Compound; Space group; Case; Functional; Remark; VBM depth below vacuum [eV]; measured
Ga5P3As2; R3m, rhombohedral; (11-20) surface, 7.9 Å thick layer; PBE0; -; 5.97; -
Ga3Al2P4As; Cm; (010) surface, 5.8 Å film; HSE06@PBE; -; 5.88; -
NaSbO2; C2/c; (001) surface, 4.4 Å film; PBEsol; -; 4.94; -
GaAlN2; P3m1, trigonal; (11-20) surface, 4.7 Å thick layer; PBEsol+D3; -; 5.46; -
GeSb2Se4; R3m; sheet, 1 layer; rev-vdW-DF2; doubtful; 5.04; -
silver aluminum sulfide; P3m1, trigonal; (11-20) surface, 8.7 Å thick layer; r2SCAN; -; 6.03; -
MgZnO2; R3m, rhombohedral; (11-20) surface, 4.9 Å thick layer; PBE0@PBE; -; 7.33; -
strontium sulfide; -; thin film exposing the (001) face, thickness ≈ 12 Å, Mg substituted for the outermost Sr; revPBE; -; 5.92; -
CsRbF2; R-3m, rhombohedral; (11-20) surface, 8.4 Å thick layer; HSE06@PBE; -; 6.94; -
Zn2SeTe; P3m1, trigonal; (11-20) surface, 8.4 Å thick layer; PBE; -; 5.54; -
gallium selenide; -; two-dimensional crystal; PBE; -; 5.82; -
W2Te3S; -; two-dimensional crystal; HSE06; doubtful: the step to a band edge, which was taken from another method's bands, may not hold here; 4.99; -
Zn3CdCl8; R-3m; sheet, 1 layer; HSE06@PBE; -; 8.75; -
MgSn2O3; C2/m; sheet, 2 layers; PBE+D3(BJ); -; 4.56; -
silver oxide; -; thin film exposing the (111) face, thickness ≈ 8 Å, Se substituted for the outermost O; LDA; -; 5.47; -
rutile tin dioxide; P42/mnm, tetragonal; (001) surface, 4.8 Å thick layer; r2SCAN; -; 6.52; SnO2 (rutile, P42/mnm): ionisation energy = 8.5 eV
Cu2InAlO4; P-3m1, trigonal; (10-10) surface, 5.3 Å thick layer; r2SCAN+D3(BJ)-ATM; -; 4.95; -
zinc blende boron phosphide; -; (110) surface, 14.4 Å thick layer; HSE06; -; 6.05; -
1T-HfSe2; P-3m1; sheet, 3 layers; rVV10; -; 5.67; -
SnGeSSe; Pm, monoclinic; two-dimensional crystal, N = 2 layers; HSE06; doubtful; 4.59; -
indium antimonide-I; -; (110) surface, 14.1 Å thick layer; WC; -; 4.55; ionisation energy = 4.77 eV (single crystal, (110) face, 300 K, p-type, 5e14 cm-3, photoelectric emission)
chalcopyrite magnesium silicon arsenide; -; (110) surface, 6.3 Å thick layer; PBEsol; -; 5.10; -
NaCl-type magnesium telluride; -; (110) surface, 4.2 Å thick layer; PBEsol+D3(BJ); -; 4.99; -
Li2AgCl3; Immm, orthorhombic; (010) surface, 10.5 Å thick layer; PBEsol; -; 5.82; -
PbCdSTe; R3m, rhombohedral; (11-20) surface, 4.3 Å thick layer; RPBE; -; 5.23; -
In2SeS; C2/m; sheet, 2 layers; PBE0@PBE; -; 6.37; -
MgHgSeTe; P3m1, trigonal; (11-20) surface, 4.4 Å thick layer; PBEsol; -; 5.82; -
Pb2SnSeTe2; Imm2; (100) surface, 8.9 Å film; revTPSS; -; 4.39; -
GaAlPSb; P3m1, trigonal; (11-20) surface, 8.2 Å thick layer; PBE; -; 5.15; -
Sn2Pt2Se7S; -; two-dimensional crystal; PBEsol; doubtful; 5.50; -
GeSb2Se2Te2; -; two-dimensional crystal; RPBE; doubtful; 5.71; -
InAl2N3; P3m1, trigonal; (11-20) surface, 4.9 Å thick layer; PBE; -; 4.98; -